With r2SCAN, we obtain for NbRu2Al (Fm-3m) a volume per atom of 14.7 Å^3/atom. Experiment gives it a volume of 14.43 Å³/atom (diffraction).